DFT results

Crystal & Space group & Case & measured & Method & Result \\
\hline
rubidium mercury tin telluride (Rb2HgSnTe4) & I-42m & - & - & HSE06 & calculated smallest direct gap 1.064 eV \\
aluminum niobium oxide (AlNbO4) & Cmmm & +1% (100) biaxial strain & - & PBEsol & calculated smallest direct gap 1.506 eV \\
BIn3P4 & P-4m2 & - & - & vdW-DF & calculated smallest direct gap 0.440 eV \\
AlAs2B2P & Imm2 & +2% [010] uniaxial strain & - & optB86b-vdW & calculated smallest direct gap 1.139 eV \\
NaLiH4O2BrI & Pm & at 4 GPa & - & HSE06 & calculated smallest direct gap 5.255 eV \\
indium vanadium oxide (InVO4) & P2/c & lattice fixed to that of InTaO4 & - & GW (G0W0 from r²SCAN) & calculated smallest direct gap 2.760 eV \\
ordered Mg0.5Zn0.25Cd0.25Te & Pm & -1.2% (001) biaxial strain & - & B1WC & calculated smallest direct gap 2.401 eV \\
gallium aluminum nitride (Ga6AlN7) & R3m & - & - & HSE06 & calculated smallest direct gap 3.220 eV \\
aluminum telluride (AlTe) & R3m & external pressure of 6 GPa & - & HSE06+D3(BJ) & calculated smallest direct gap 2.725 eV \\
GeHg3O4 & P1 & - & - & MN12-SX & calculated smallest direct gap 3.115 eV \\
cesium silver aluminum chloride (Cs2AgAlCl6) & Fm-3m & lattice fixed to that of Cs2KAlCl6 & - & M08-SO & calculated smallest direct gap 6.509 eV \\
magnesium nitride (Mg3N2) & P6_3/mmc & - & Mg3N2 (Ia-3): band gap 2.8 eV & HSE06 & calculated smallest direct gap 2.540 eV \\
CaMg5P4 & P-3m1 & +2.4% biaxial strain in the (0001) plane & - & DD-r²SCANH & calculated smallest direct gap 2.891 eV \\
Hg4PbS4Se & R3m & lattice fixed to that of CdHg4S4Se & - & HSE06 & calculated smallest direct gap 0.911 eV \\
potassium hafnium hydride (K2HfH6) & P-62m & +0.5% (0001) biaxial strain & - & N12-SX & calculated smallest direct gap 5.349 eV \\
sodium potassium fluoride (NaK2F3) & I4/mmm & - & - & DD-r²SCANH & calculated smallest direct gap 12.07 eV \\
strontium platinum hydride (Sr2PtH4) & I4/mmm & biaxially strained by +2% in the (001) plane, cell otherwise fixed & - & HSE06 & calculated smallest direct gap 1.900 eV; energy relative to the unstrained cell 3.721 meV/atom; mean in-plane stress, positive in tension 1.931 GPa \\
Rb2NbSeBr3F2 & Fmm2 & - & - & HISS & calculated smallest direct gap 3.072 eV; hole mass (harmonic mean over directions) 1.270 m_e \\
β-Ge3N4 & - & - & - & r²SCANh & calculated smallest direct gap 3.590 eV \\
ordered Cd0.8Hg0.2Se & R3m & external pressure of 4 GPa & - & PBEsol0+SOC & calculated smallest direct gap 1.521 eV \\
magnesium mercury zinc sulfide (MgHg2Zn3S6) & P3m1 & external pressure of 0.5 GPa & - & r²SCAN+D4 & calculated smallest direct gap 1.274 eV \\
Al5P2As2Sb & Imm2 & at 6 GPa & - & M06-2X & calculated smallest direct gap 3.687 eV \\
yttrium scandium gallium nitride (YScGaN3) & P3m1 & +1.5% [1-100] uniaxial strain & - & LDA & calculated smallest direct gap 1.606 eV \\
tungsten oxide (WO3) & P-42_1m & biaxially strained by +1.5% in the (001) plane, cell otherwise fixed & unstrained WO3 (P21/c): smallest direct gap 3.5 eV (direct optical gap, photoelectrochemical) & HSE06 & calculated smallest direct gap 2.862 eV \\